| formula | space group | method | remark | result | lab value |
|---|---|---|---|---|---|
| cubic sodium magnesium fluoride | - | DFT (r2SCAN) | - | volume 11.8 Å3/atom | NaMgF3 (Pnma): volume 11.18 Å³/atom (293 K, diffraction) |
| C28H32ClCuN8S4 | I-4 | r²SCAN+rVV10 shifted to the HSE06 gap | - | n$_∞$ 1.79; electronic part of the relative permittivity (ε$_{el}$) 3.20; index of refraction at 589 nm 1.84; birefringence in the long-wavelength limit 0.050; optical anisotropy Δn (589 nm) 0.064; Abbe number 21 | - |
| monoclinic C$_4$HBr$_2$NO$_2$ | P2$_1$/c, #14 | r²SCAN+rVV10 | - | CBM effective mass 6.50 m₀ | - |
| Ba8PtGa2 | C2/m | r²SCAN+rVV10 | - | density of states at the Fermi energy 0.63 per eV per atom | - |
| NaCeTeS | R3m | r²SCAN+rVV10 | - | centroid of the occupied Te 5p PDOS (E$_{VBM}$ = 0) -2.15 eV; sulfur 3p occupation number per atom 4.8; centroid of the occupied S 3p PDOS (E$_{VBM}$ = 0) -3.20 eV | - |
| CoGe2 | Cmce | DFT (r2SCAN) | - | bulk elastic modulus 145 GPa | - |
| CaNi5Al7 | Imm2 | DFT (r2SCAN) | - | volume 13.8 Å3/atom | - |
| orthorhombic Pb$_3$Li$_{14}$Cs$_2$O$_{14}$ | Immm, #71 | DFT (r2SCAN) | - | oxygen 2p occupation number per atom 5.2; centroid of the occupied O 2p PDOS (E$_{VBM}$ = 0) -1.22 eV | - |
| NbRh6Ga5 | Immm | DFT (r2SCAN) | - | niobium 4d occupation number per atom 3.9; occupied Nb 4d band center relative to the Fermi level -3.95 eV; rhodium 4d occupation number per atom 8.4; occupied Rh 4d band center relative to the Fermi level -3.23 eV; gallium 4s occupation number per atom 1.0; occupied Ga 4s band center relative to the Fermi level -8.09 eV | - |
| KLiCeSe3 | P21/m | r²SCAN+rVV10 | - | principal EFG component V$_{zz}$ at the K site -0.57 ×10²¹ V/m²; electric field gradient asymmetry η at the potassium nucleus 0.59; K quadrupolar coupling constant C$_Q$ (absolute value) 0.824 MHz; max. NQR freq. (K) 0.435 MHz; principal EFG component V$_{zz}$ at the Li site 0.039 ×10²¹ V/m²; electric field gradient asymmetry η at the lithium nucleus 0.91 | - |
| triclinic C$_{24}$H$_{16}$Br$_4$Cu$_2$FeN$_8$ | P$\bar{1}$, #2 | r²SCAN+rVV10 | - | average atomic basin volume of copper from Bader analysis 14.4 Å^3; average atomic basin volume of iron from Bader analysis 7.7 Å^3; average atomic basin volume of carbon from Bader analysis 10.9 Å^3; average atomic basin volume of nitrogen from Bader analysis 14.7 Å^3; average atomic basin volume of hydrogen from Bader analysis 5.7 Å^3; average atomic basin volume of bromine from Bader analysis 32.5 Å^3 | - |
| triclinic PdMgLi$_2$F$_6$ | P1, #1 | DFT (r2SCAN) | - | palladium 4d occupation number per atom 8.4; centroid of the occupied Pd 4d PDOS (E$_{VBM}$ = 0) -1.38 eV; fluorine 2p occupation number per atom 5.7; centroid of the occupied F 2p PDOS (E$_{VBM}$ = 0) -4.12 eV | - |
| orthorhombic Al$_3$RhYLa$_2$Si$_2$ | Amm2, #38 | DFT (r2SCAN) | - | modulus of rigidity 51.6 GPa; E-modulus 129 GPa; Poisson's ratio 0.25; calculated density 5.27 g/cm^3; bulk modulus of elasticity 82.9 GPa; universal elastic anisotropy index 1.3 | - |
| rhombohedral TmTb$_3$Tl$_4$S$_8$ | R$\bar{3}$m, #166 | hybrid DFT (HSE06) | 4f levels left out | theoretical E$_g$^SOC 1.87 eV | - |
| hexagonal GaPtHf | P$\bar{6}$2c, #190 | DFT (r2SCAN) | - | interband ε$_2$ at 3 eV 15; interband ε$_2$ at 5 eV 12 | - |
| tetragonal ZnAuSrGe$_2$ | I$\bar{4}$m2, #119 | DFT (r2SCAN) | - | calculated density 7.94 g/cm^3 | - |